Computed values

r²SCAN gives MgAl2O4 (I-4) a rigidity modulus of 48 GPa and a Young's modulus E of 125 GPa. As measured, MgAl2O4 (Fd-3m) has a shear modulus of 106 GPa (294 K, impulse excitation of vibration). As measured, MgAl2O4 (spinel, Fd-3m) has a Young's modulus of 238 GPa (ceramic, 298 K).
r²SCAN gives Hf6FeAl2 (P-62m) a formation energy per atom of -0.26 eV atom⁻¹.
r2SCAN+rVV10 predicts that MnRh3Sb4 (P21/m) has a formation energy per atom of -0.43 eV atom⁻¹.
r2SCAN+rVV10 predicts that CoHfS3 (R-3m) has a largest site-resolved magnetic moment of 1.75 Bohr magnetons, a volume magnetization μ0M of 0.00 T and an energy change from FM to the most stable non-FM ordering of -106 meV per magnetic atom.
r²SCAN gives orthorhombic Ba1 In4 Sr1 (Imm2, orthorhombic) a formation energy per atom of -0.62 eV atom⁻¹.
DFT (HSE06) gives monoclinic Cu3 Hg1 Mn1 O6 Sb1 (C2, monoclinic) (start: HSE06) a HSE06 generalized Kohn–Sham gap underlying the G₀W₀ calculation of 1.31 eV.
r2SCAN+rVV10 gives orthorhombic Ca2 O2 Pb1 Sn1 Sr4 (Cmmm, orthorhombic) a rigidity modulus of 43 GPa and a Young's modulus E of 102 GPa.
r²SCAN gives cubic Mn1 Ni2 Sb2 V1 (F-43m, cubic) a theoretical density of 7.62 g/cm³, a formation energy with respect to competing phases of 0 meV/atom, a cohesive energy of the solid of 4.04 eV atom⁻¹ and a DOS(EF) of 0.43 per eV per atom.
HSEsol gives rhombohedral Ba2 I1 Sb1 (R-3m, rhombohedral) a volume per atom of 44.5 Å^3/atom.
HSE gives K8Ag2MoS8 (C2) a calculated energy band gap of 1.58 eV.
r2SCAN+U fit to orders, Monte Carlo predicts that double perovskite Nd2CoMnO6 (transition: Curie) has a Curie temperature from energy mapping of 212 K.
r²SCAN gives tetragonal Ir1 Mn2 Si1 (I-4m2, tetragonal) a volume per atom of 13.2 Å^3/atom.